NaLiS (space group F-43m) | PET-MAD-S 1.6+D3(BJ) (machine-learned potential) (remark: without LO-TO splitting) | highest phonon wavenumber at q = 0 (without LO–TO splitting) 270 cm⁻¹
Ba6Sr2MgCa3 (space group Imm2), uniaxially strained by +0.75% along [100] | PBEsol (remark: without LO-TO splitting) | highest phonon wavenumber at q = 0 (without LO–TO splitting) 129 cm⁻¹
LuCuSi (space group P63mc) | HSEsol (remark: without LO-TO splitting) | highest phonon wavenumber at q = 0 (without LO–TO splitting) 327 cm⁻¹
SnGeAs2 (space group I-42d) | WC (remark: without LO-TO splitting) | highest phonon wavenumber at q = 0 (without LO–TO splitting) 248 cm⁻¹
rock-salt cadmium oxide, uniaxially strained by -0.8% along [001] | LDA (remark: without LO-TO splitting) | highest phonon wavenumber at q = 0 (without LO–TO splitting) 312 cm⁻¹ [expt.: unstrained CdO (rocksalt, Fm-3m): highest zone-centre phonon 262 cm⁻¹ (infrared measurements)]
SrCuNiZn2 (space group Cmcm), at the lattice parameters of SrNiAuZn2 | MACE-MPA-0 (machine-learned potential) (remark: without LO-TO splitting) | highest phonon wavenumber at q = 0 (without LO–TO splitting) 163 cm⁻¹
SrZnO2 (space group Pnma), at 12 GPa | rigid-ion Morse (force field) (remark: without LO-TO splitting) | highest phonon wavenumber at q = 0 (without LO–TO splitting) 734 cm⁻¹
PdCuIn2 (space group Fm-3m) | r²SCAN (remark: without LO-TO splitting) | highest phonon wavenumber at q = 0 (without LO–TO splitting) 139 cm⁻¹
PbZn3TeSe3 (space group Pm) | HISS (remark: without LO-TO splitting) | highest phonon wavenumber at q = 0 (without LO–TO splitting) 228 cm⁻¹
AlB2-type zirconium diboride (space group P6/mmm) | SevenNet-l3i5 (machine-learned potential) (remark: without LO-TO splitting) | highest phonon wavenumber at q = 0 (without LO–TO splitting) 739 cm⁻¹
Ni3Sn (space group P63/mmc), uniaxially strained by +2.4% along [1-100] | MACE-MPA-0 (machine-learned potential) (remark: without LO-TO splitting) | highest phonon wavenumber at q = 0 (without LO–TO splitting) 238 cm⁻¹
BaCaIr2Ge6 (space group Amm2), at a pressure of 12 GPa | r²SCAN (remark: without LO-TO splitting) | highest phonon wavenumber at q = 0 (without LO–TO splitting) 289 cm⁻¹
LuTaAs2 (space group P63/mmc) | HSE06 (remark: without LO-TO splitting) | highest phonon wavenumber at q = 0 (without LO–TO splitting) 252 cm⁻¹
HfTi2AlB (space group P4/mmm) | PBEsol (remark: without LO-TO splitting) | highest phonon wavenumber at q = 0 (without LO–TO splitting) 702 cm⁻¹
LGSe (space group P-4m2) | PET-MAD-S 1.6+D3(BJ) (machine-learned potential) (remark: without LO-TO splitting) | highest phonon wavenumber at q = 0 (without LO–TO splitting) 383 cm⁻¹
TaNb2C2 (space group Immm) | PET-MAD-S 1.6 (machine-learned potential) (remark: without LO-TO splitting) | highest phonon wavenumber at q = 0 (without LO–TO splitting) 646 cm⁻¹